tetragonal Cs2Sr2Nb3O10 [I4/mmm] / r²SCAN+rVV10 / volume 15 Å³ per atom
orthorhombic MnFe5Al4 [Pmmm] / DFT (r2SCAN) / volume 13 Å³ per atom
trigonal Al2Nb6O11 [P-3m1] / HSEsol / volume 11 Å³ per atom
wurtzite HgS [P63mc] / r²SCAN+rVV10 / volume 26 Å³ per atom [experiment: HgS (F-43m): volume = 25.05 Å³/atom (diffraction)]
tetragonal RbSc3Ru2Sn [I4/mmm] / DFT (r2SCAN) / volume 24 Å³ per atom
rhombohedral Ti32CuC12N16 [R32], spin-paired calculation / DFT (r2SCAN) / volume 10 Å³ per atom
tetragonal Al2PI2Br [I-42d] / PBE0 / volume 32 Å³ per atom
orthorhombic Ba2ThPd3 [Immm] / DFT (r2SCAN) / volume 29 Å³ per atom
orthorhombic TiO(SeO3) [Pnma] / r²SCAN+D4 / volume 13 Å³ per atom
orthorhombic RbCdBr3 [Pnma] / DFT (r2SCAN) / volume 32 Å³ per atom
α-Gd2S3 / hybrid DFT (HSE06) / volume 22 Å³ per atom [experiment: volume = 22.06 Å³/atom (293 K, diffraction)]
chalcopyrite ZnSiN2 / DFT (r2SCAN) / volume 10 Å³ per atom
orthorhombic TiNi14Si [Amm2] / DFT (r2SCAN) / volume 11 Å³ per atom
rhombohedral Ca4Zr4N7 [R3m] / DFT (r2SCAN) / volume 14 Å³ per atom
PdTi5Te10 [Cm] / DFT (r2SCAN) / volume 27 Å³ per atom
monoclinic Rb3Zr2I7 [C2/c] / r²SCAN+rVV10 / volume 40 Å³ per atom
monoclinic CsBiHf2S6 [C2/m] / r²SCAN+rVV10 / volume 31 Å³ per atom
ZrSi2-type TiGe2 / DFT (r2SCAN) / volume 16 Å³ per atom [experiment: TiGe2 (Fddd): volume = 15.97 Å³/atom (diffraction)]
orthorhombic TiW2B4 [Pmma] / DFT (r2SCAN) / volume 10 Å³ per atom
hexagonal BaNi5Ga3 [P6_3/mmc] / DFT (r2SCAN) / volume 16 Å³ per atom
tetragonal LiBeVO4 [I-4] / PBE0 / volume 11 Å³ per atom
Cs2Sb3As3Te [P21/c] / r²SCAN+rVV10 / volume 40 Å³ per atom
Sr3Ca9N8 [R-3] / r²SCAN+U / volume 20 Å³ per atom
Na2SiO3 [Pnma] / DFT (r2SCAN) / volume 13 Å³ per atom [experiment: Na2SiO3 (Cmc21): volume = 12.58 Å³/atom (diffraction)]
tetragonal NdPaO4 [P4/mmm] / DFT (r2SCAN) / volume 14 Å³ per atom
tetragonal ZrSiTe [P4/nmm] / r²SCAN+rVV10 / volume 22 Å³ per atom [experiment: volume = 21.66 Å³/atom (295 K, diffraction)]
monoclinic HfTiN2I2 [P2/c] / rev-vdW-DF2 / volume 22 Å³ per atom
trigonal Ti6C5F [P-3m1] / DFT (r2SCAN) / volume 11 Å³ per atom
InSe [Pnnm] / hybrid DFT (HSE06) / volume 28 Å³ per atom
Rb2ClF·2H2O [Pmm2] / r²SCAN+rVV10 / volume 17 Å³ per atom
Tl2GeO3 [Aem2] / DFT (r2SCAN) / volume 19 Å³ per atom
TlIn2(BO3)3 [C2/c] / r²SCAN+rVV10 / volume 11 Å³ per atom